Calculated properties

At the vdW-DF-cx+U level, ErPdSb (space group F-43m) shows a volume of 23 Å³/atom. According to PET-MAD-S 1.6 (machine-learned potential), monoclinic Cu2GeO2 (space group C2/c) (remark: without LO-TO splitting) has a highest zone-center phonon frequency of 596 cm-1. At the GGA-PBEsol level, Cs5F4I (space group C2/m) shows a shear modulus (Hill average) of 6.76 GPa, a Young's modulus (Hill average) of 17.28 GPa, a Poisson's ratio (Hill average) of 0.277, a longitudinal speed of sound in a polycrystal of 2.250 km/s and a transverse speed of sound in a polycrystal of 1.249 km/s. According to PET-OMat-S (machine-learned potential), cubic Hf3ZrCN3 (space group Pm-3m) ((110)-plane biaxial strain: +0.8%) has a lowest optical phonon at the zone centre (negative if imaginary) of 142.7 cm⁻¹. According to r2SCAN+rVV10, MnGa4 (space group Im-3m) (-1% biaxial strain in the (001) plane) has a net magnetic moment of 0.0 μB/atom. According to PBEsol+SOC, cubic Tl2VF6 (space group Fm-3m) (ε_[111] = +1.6%, uniaxial) has a net magnetic moment of 0.1 μB/atom. According to AM05, orthorhombic NbVN2 (space group Pmm2) (1/1 superlattice) has a density of states within about 0.4 eV of the Fermi level of 0.191 states/eV per atom. According to RPA@r2SCAN, tetragonal MgB2GeN4 (space group I-42m) has a formation energy of -0.6 eV/atom. According to r²SCAN, Sr2CrNbO6 (space group C2/m) (at 6 GPa) (remark: not the ground state) has a lowest optical phonon at the zone centre (negative if imaginary) of 42.11 cm⁻¹. According to r2SCAN+SOC, rhombohedral ordered Sn0.6Si0.3Ge0.1 (space group R3m) has a volume of 29 Å³/atom. At the HSE12s level, tetragonal Sr2CaInN (space group P4/mmm) shows an elastic constant C33 of 82.33 GPa, an elastic constant C44 of 38.94 GPa, a Poisson's ratio (Hill average) of 0.227, a longitudinal speed of sound in a polycrystal of 4.466 km/s, a transverse speed of sound in a polycrystal of 2.654 km/s and an elastic Debye temperature of 288.9 K. At the r²SCAN level, triclinic CuAgGa2Se2Te2 (space group P1) (remark: without LO-TO splitting) shows a highest zone-center phonon frequency of 232 cm-1. At the HSE level, orthorhombic Al4GaP3Se3 (space group Pmm2) shows a mean distance from Al to its 4 nearest neighbours of 2.388 Å. According to DFT-LDA, trigonal SrCaZn2Sn2 (space group P3m1) has a density of states within about 0.2 eV of the Fermi level of 0.138 states/eV per atom. At the HSE level, LaCoP (space group I41md) (+1.6% biaxial strain in the (001) plane, other dimensions held) (remark: without LO-TO splitting) shows a highest zone-center phonon frequency of 294 cm-1. According to r2SCAN50, trigonal SrMg2H6 (space group P-31m) has a theoretical band gap of 6.6 eV. At the GGA-PBEsol level, orthorhombic CoB (space group Pnma) ([001], [010] shear strain component = +4.5%) shows a lowest optical phonon at the zone centre (negative if imaginary) of 199.8 cm⁻¹. According to SevenNet-l3i5 (machine-learned potential), tetragonal Fe2Ni3Pd (space group P4/mmm) has a volume of 12 Å³/atom. Experiment gives AlN (P63mc) at ambient pressure a volume of 10.43 Å³/atom (diffraction). According to DFT-LDA, 3C-AlN (at a pressure of 16 GPa) has a volume of 10 Å³/atom. At the HSE level, orthorhombic ordered Sc0.25Al0.75N (space group Amm2) ((010)-plane biaxial strain: -1%) shows a theoretical band gap of 4.2 eV. According to r2SCAN+SOC, tetragonal V4Nb3 (space group I4/mmm) has a density of states within about 0.2 eV of the Fermi level of 1.612 states/eV per atom. At the r²SCAN level, tetragonal ZrZnAl2 (space group P4/mmm) (at a pressure of 1.5 GPa) shows a density of states within about 0.2 eV of the Fermi level of 0.228 states/eV per atom and a mean Fermi velocity of 8.857 10⁵ m/s. According to r²SCAN, hexagonal TiRuAl2 (space group P-6m2) has an elastic constant C13 of 98.54 GPa, an elastic constant C33 of 289.7 GPa, an elastic constant C44 of 114.2 GPa, a Poisson's ratio (Hill average) of 0.246, a longitudinal speed of sound in a polycrystal of 6.982 km/s and a transverse speed of sound in a polycrystal of 4.051 km/s. At the HSE level, PtCuGa (space group P63/mmc) (remark: doubtful: it includes the strain energy of another functional's geometry) shows a formation energy of -0.5 eV/atom.